Simulation summary

- CaRh₂P₂ [#139]: PET-OMAD-S (machine-learned potential) (remark: without LO-TO splitting) highest Γ-point phonon frequency 439 cm-1
- half-Heusler YPtSb: GGA-PBEsol shear modulus (VRH average) 53.15 GPa, VRH Young's modulus 137.4 GPa, elastic stiffness coefficient c11 179.8 GPa, elastic stiffness coefficient c12 75.79 GPa, elastic stiffness coefficient c44 53.94 GPa
- tetragonal TaNi₃: GGA-PBE mean density of states in a window of roughly ±0.2 eV centred on EF 0.373 states/eV per atom, mean Fermi speed 4.383 10⁵ m/s
- β-cristobalite SiO2 [I-42d]: non-SCC DFTB (tight binding) V/N 14.1 A^3/atom [observed: SiO2 (P3221): volume 12.56 Å³/atom (diffraction)]
- BaAu₂ [#191], under biaxial strain of +1% in the (101̄0) plane, other dimensions fixed: GGA-PBEsol mean density of states in a window of roughly ±0.2 eV centred on EF 0.336 states/eV per atom, mean Fermi speed 6.115 10⁵ m/s, Drude ħω_p (rms average over x, y and z) 4.203 eV, direction-averaged ρλ 23.02 10⁻¹⁶ Ω m², E_strained − E_unstrained 1.769 meV atom⁻¹, average in-plane stress (tensile positive) 1.053 GPa
- K2HF [P4/mmm]: PET-OMAD-S (machine-learned potential) incompressibility 21 GPa
- TiF₂ [#225]: WC maximum site-projected spin moment 1.569 Bohr magnetons
- TaGa3 [I4/mmm], +2.4% biaxial strain in the (001) plane, other dimensions held: GGA-PBE (remark: doubtful) mean Fermi speed 3.784 10⁵ m/s
- AgAu [#123]: GGA-PBEsol longitudinal acoustic velocity (polycrystalline average) 3.581 km s⁻¹, transverse acoustic velocity vT in polycrystalline form 1.522 km s⁻¹, Debye temperature ΘD from the average sound velocity 200.2 K
- Cu₂O [#224], biaxial ε∥ = +1.5%, (001) plane: PET-OMat-S (machine-learned potential) V/N 13.1 A^3/atom [observed: unstrained Cu2O (Pn-3m): volume 12.97 Å³/atom (diffraction)]
- lime (CaO), 15 GPa: GGA-PBEsol cell length a 4.607 Å, ρ 3.810 g cm⁻³, average distance from each atom to its closest neighbor 2.303 Å, shortest O nearest-neighbour distance 2.303 Å, d_max from O to its first coordination shell 2.303 Å, (V − V0)/V0 -9.817 % [observed: CaO (NaCl type, Fm-3m) at ambient pressure: a = 4.802 Å; CaO (lime, cubic, Fm-3m) at ambient pressure: density 3.32 g/cm³]
- antifluorite Li2Se [Fm-3m], +1% uniaxial strain along [111]: GGA-PBEsol (remark: without LO-TO splitting) highest Γ-point phonon frequency 352 cm-1
- Hf₂CN [#123]: GGA-PBE V/N 12.2 A^3/atom
- rock-salt SnSe: GGA-PBEsol longitudinal acoustic velocity (polycrystalline average) 3.943 km s⁻¹, transverse acoustic velocity vT in polycrystalline form 2.218 km s⁻¹, Debye temperature ΘD from the average sound velocity 247.2 K [observed: SnSe (Pnma): longitudinal speed of sound 2730 m/s (ultrasonic pulse echo), transverse speed of sound 1250 m/s (ultrasonic pulse echo); SnSe (orthorhombic, Pnma): Debye temperature 210 K (80 K)]
- L12 Ag₃Au: GGA-PBEsol intrinsic resistivity at 300 K 2.1 μΩ-cm
- InAlN₂ [#160], biaxial ε∥ = +0.8%, (0001) plane: HSE06@PBE calculated lowest direct band-gap energy E_dir 1.914 eV [observed: Al0.5In0.5N (alloy, wurtzite, P63mc): optical gap 2.56 eV (film, sputtered on sapphire, degenerate n-type 10^20-10^21 cm-3, Burstein-Moss shifted)]
- Rb₃VO₈ [#121]: PBEsol+U electron band mass 3.13 m0
- CaAl2Si2-type BaMg₂As₂: LDA calculated band gap 0.95 eV
- CaCl2-type CaBr₂: GW (G0W0 from PBE) calculated lowest direct band-gap energy E_dir 6.840 eV
- TiNbCu2 [P-6m2]: GGA-PBE (remark: doubtful) mean Fermi speed 2.592 10⁵ m/s
- δ′-LiAl3 [Pm-3m]: SevenNet-0 (machine-learned potential) formation energy from the elements -0.11 eV per atom
- fcc Ca [#225]: GGA-PBEsol incompressibility 18 GPa [observed: bulk modulus 17 GPa (fcc)]
- AgMo [#67]: EAM (force field) V/N 16.8 A^3/atom
- TiZr3N4 [I4/mmm]: GGA-PBEsol formation energy from the elements -1.88 eV per atom